MgSeF (space group C2/m) by PBE0-1/3 → volume per atom 19.2 Å^3/atom
Ca3SSe2 (space group P-3m1, No. 164), pressurized to 1 GPa by GGA-PBEsol → volume per atom 23.9 Å^3/atom
Y2Sc2AlN5 (space group R-3m) by PET-OMat-S (machine-learned potential) → volume per atom 12.2 Å^3/atom
MgY2HfO6 (space group R-3, No. 148) by GGA-PBEsol → volume per atom 12.5 Å^3/atom
MgGeO3 (magnesium metagermanate) (space group P21/m, No. 11), biaxial ε_∥ = +3.6%, (001) plane by LDA → volume per atom 12.1 Å^3/atom [measured: unstrained MgGeO3 (C2/c): volume 10.88 Å³/atom (293 K, diffraction)]
HfZr4Au (space group P4/mmm, No. 123) by HSE06 → volume per atom 22.1 Å^3/atom
LaPt2Mg2 (space group P4/mmm) by MACE-MPA-0 (machine-learned potential) → volume per atom 21.5 Å^3/atom
KGaO2 (potassium metagallate) (space group I-42d, No. 122) by LDA → volume per atom 14.6 Å^3/atom [measured: KGaO2 (Pbca): volume 15.07 Å³/atom (diffraction)]
RhPt3 (space group Pm-3m, No. 221) by GGA-PBEsol → volume per atom 14.6 Å^3/atom
BaScAu2Ga2 (space group P-3m1, No. 164) by HSE06 → volume per atom 23.3 Å^3/atom
Ta6PtSn (space group Pm-3, No. 200) by MS-PBEl → volume per atom 17.6 Å^3/atom
RbSnInBr4Cl2 (space group C2, No. 5) by optPBE-vdW → volume per atom 37.1 Å^3/atom
AgAl6 (space group C2/m) by r²SCAN+SOC → volume per atom 16.2 Å^3/atom
HfO2 (space group Pca21), +1% biaxial strain in the (100) plane by PET-OMAD-S (machine-learned potential) → volume per atom 11.1 Å^3/atom [measured: unstrained HfO2 (P21/c): volume 11.53 Å³/atom (diffraction)]
kesterite copper zinc germanium sulfide (space group I-4, No. 82), biaxial ε_∥ = -1.5%, (110) plane by GGA-PBEsol → volume per atom 17.9 Å^3/atom
FrOsF6 (space group R-3m, No. 166), biaxial ε_∥ = +2%, (10-10) plane by HSE06 → volume per atom 21.4 Å^3/atom
MgZrAuZn (space group F-43m, No. 216) by LDA → volume per atom 17.1 Å^3/atom
Y2SiTe (space group P4/mmm) by TM → volume per atom 26.4 Å^3/atom
β-NiMn by MACE-MPA-0 (machine-learned potential) → volume per atom 12.6 Å^3/atom [measured: volume 13.23 Å³/atom (diffraction)]
FePbF6 (space group R-3, No. 148) by PET-OMat-S (machine-learned potential) → volume per atom 16.7 Å^3/atom
SrGa2S4 (strontium thiogallate) (space group I422, No. 97) by r²SCAN+D3(BJ)-ATM → volume per atom 23.3 Å^3/atom
BaSrZnAs2 (space group Cmc21, No. 36) by PET-OMat-S (machine-learned potential) → volume per atom 29.6 Å^3/atom
BaMgSi3 (space group I-4m2, No. 119) by GGA-PBEsol → volume per atom 21.6 Å^3/atom
FeSb2 (space group I4/mcm) by LDA → volume per atom 19.2 Å^3/atom [measured: FeSb2 (Pnnm): volume 20.94 Å³/atom (diffraction)]